Simulation summary

Task: estimate the PET-OMat-S (machine-learned potential) result for Al7PSb6 (space group I-4m2).
Answer: volume 28.7 Å³ per atom

Task: estimate the MACE-MPA-0+D3(BJ) (machine-learned potential) result for Bi2TeO6 (space group Cmce, #64) (-2% (100) biaxial strain).
Answer: volume 13.5 Å³ per atom

Task: estimate the GFN1-xTB (tight binding) result for CoNiSi (space group Pnma) (at 15 GPa) (remark: doubtful: it relaxed to a cell whose proportions differ from the given one's by over 8%).
Answer: volume 10.5 Å³ per atom

Task: estimate the SevenNet-l3i5 (machine-learned potential) result for PdFeF6 (space group R-3, #148).
Answer: volume 13.8 Å³ per atom

Task: estimate the DFT (PBEsol) result for ZnIrBa2S6 (space group Fm-3m, #225).
Answer: volume 21.5 Å³ per atom

Task: estimate the PET-OMAD-S (machine-learned potential) result for ordered Sn1.5Si1.5Pb (space group P3m1, #156) (at 2 GPa).
Answer: volume 28.9 Å³ per atom

Task: estimate the DFT (PBEsol) result for Al6CuRu2 (space group C2/m, #12) (at 5 GPa).
Answer: volume 13.4 Å³ per atom

Task: estimate the DFT (PBEsol) result for GaCa3 (space group P4/mmm, #123).
Answer: volume 31.7 Å³ per atom

Q: What does rev-vdW-DF2 give for sulfur dioxide (space group Aea2, #41) (at 1 GPa)?
A: The volume is 16.0 Å³ per atom.
Experimentally, SO2 (Aea2) at ambient pressure has a volume of 18.45 Å³/atom (143 K, diffraction).

Task: estimate the r2SCAN meta-GGA result for VFeAs2O8F2 (space group P-1, #2).
Answer: volume 12.4 Å³ per atom

Q: What does CHGNet 0.3.0 (machine-learned potential) give for CdZnCu4Ge2S2Se6 (space group Cm, #8) (at 4.5 GPa)?
A: The volume is 20.8 Å³ per atom.

Task: estimate the HSE06+D3 result for HgP2 (space group P63/mmc, #194) (+1% (0001) biaxial strain).
Answer: volume 23.0 Å³ per atom

Task: estimate the MACE-MPA-0 (machine-learned potential) result for ordered Sn0.1Ge0.9 (space group I-4m2, #119).
Answer: volume 24.4 Å³ per atom

Q: What does PET-OMat-S (machine-learned potential) give for TaF3Cl (space group Pm-3m, #221)?
A: The volume is 13.7 Å³ per atom.

Q: What does PET-OMat-S (machine-learned potential) give for Sr2TiBiSe6 (space group R-3)?
A: The volume is 28.9 Å³ per atom.

Q: What does r2SCAN meta-GGA give for Ba3Ge4 (space group Immm, #71) (at 1.5 GPa)?
A: The volume is 29.5 Å³ per atom.
As measured, Ba3Ge4 (Cmmm) at ambient pressure has a volume of 31.12 Å³/atom (diffraction).

Q: What does r2SCAN meta-GGA give for In2NiAg (space group P3m1, #156) (at 8 GPa)?
A: The volume is 17.6 Å³ per atom.

Task: estimate the DFT (PBEsol) result for Ru2Sb3 (space group R-3c, #167).
Answer: volume 21.2 Å³ per atom

Task: estimate the r2SCAN meta-GGA result for NiPt2Hf3Si3 (space group Imm2, #44).
Answer: volume 17.7 Å³ per atom

Task: estimate the PET-OMat-S (machine-learned potential) result for PtPd5 (space group P-62m, #189).
Answer: volume 15.4 Å³ per atom

Q: What does MACE-MPA-0 (machine-learned potential) give for barium titanium sulfide (space group P4mm, #99)?
A: The volume is 22.8 Å³ per atom.
In the lab, BaTiS3 (P63/mmc) shows a volume of 22.92 Å³/atom (diffraction).

Q: What does r2SCAN meta-GGA give for HfNb6P4 (space group P-6m2)?
A: The volume is 16.4 Å³ per atom.

Task: estimate the r2SCAN meta-GGA result for CaTiGe2O7 (space group C2) (-0.5% biaxial strain in the (001) plane).
Answer: volume 12.4 Å³ per atom

Q: What does DFT (PBEsol) give for Ag4SiGeS6 (space group P1, #1) (-2% uniaxial deformation along [100])?
A: The volume is 20.8 Å³ per atom.

Task: estimate the rVV10 result for C7H5ClO2 (space group P21, #4) (remark: doubtful: the cell isn't fully relaxed).
Answer: volume 10.4 Å³ per atom
Experimentally, it has a volume of 11.10 Å³/atom (298 K, diffraction).

Task: estimate the rVV10 result for C22H18O2 (space group P-1, #2) (at 1 GPa).
Answer: volume 8.5 Å³ per atom
Experiment gives C22H18O2 (P-1) at ambient pressure a volume of 9.35 Å³/atom (100 K, diffraction).

Q: What does DFT (PBEsol) give for PdV2 (space group Cmcm, #63)?
A: The volume is 13.4 Å³ per atom.

Q: What does r2SCAN meta-GGA give for Pd2Mn (space group C2/m, #12)?
A: The volume is 14.9 Å³ per atom.

Task: estimate the SevenNet-0 (machine-learned potential) result for CuNi3Fe2 (space group P4/mmm, #123) (+1.5% (110) biaxial strain).
Answer: volume 11.5 Å³ per atom

Q: What does r2SCAN meta-GGA give for Ru2ReSb (space group I4/mmm, #139)?
A: The volume is 15.5 Å³ per atom.

Task: estimate the DFT (PBEsol) result for Sr2ZnH6 (space group P-3m1).
Answer: volume 11.0 Å³ per atom

Task: estimate the MACE-MPA-0 (machine-learned potential) result for AlSc2YN4 (space group C2/m, #12) (-1% (010) biaxial strain).
Answer: volume 11.5 Å³ per atom